## tetragonal Cu₂ZnSnS₄ [I-4], +4.5% uniaxial strain parallel to [100]
PET-OMAD-S+D3(BJ) (machine-learned potential) results
energy relative to the unstrained cell: 5.225 meV/atom
uniaxial stress, positive in tension: 2.135 GPa

## delafossite CuAlO₂ [R-3m], +0.8% biaxial strain parallel to (0001)
GGA-PBEsol results
static dielectric constant: 9.5
lab value: unstrained CuAlO2 (R-3m): static permittivity 9.3 (single crystal, in the basal plane, infrared reflectance and fringe fit)